Simulation summary

Calculations on Ag<sub>2</sub>PbTe<sub>3</sub> in Imm2 with HSE yield a formation enthalpy of -0.14 eV atom⁻¹.
With MACE-MPA-0 (machine-learned potential), we obtain for B2 RhAl a formation enthalpy of -1.11 eV atom⁻¹. In the lab, it shows a formation enthalpy of -212.7 kJ/mol (powder, direct synthesis calorimetry).
Calculations on InB<sub>3</sub>Sb<sub>2</sub>As<sub>2</sub> in Cm with rev-vdW-DF2 (remark: doubtful: it includes the strain energy of another functional's geometry) yield a formation enthalpy of 0.40 eV atom⁻¹.
Calculations on Ta<sub>2</sub>NiPdAl<sub>2</sub> in C2/m with GGA-PBEsol yield a formation enthalpy of -0.47 eV atom⁻¹.
Calculations on YInGe<sub>2</sub>O<sub>7</sub> in C2 with r2SCAN+D3(BJ) yield a formation enthalpy of -2.37 eV atom⁻¹.
Calculations on tetragonal Sn2Pb2In4Rb3K in #107 with GGA-PBEsol yield a formation enthalpy of -0.22 eV atom⁻¹.
With SevenNet-0 (machine-learned potential), we obtain for CaLaAuCu in Amm2 a formation enthalpy of -0.51 eV atom⁻¹.
With LDA, we obtain for InAl<sub>5</sub>As<sub>4</sub>P<sub>2</sub> in P3m1 (remark: doubtful: it includes the strain energy of another functional's geometry) a formation enthalpy of -0.46 eV atom⁻¹.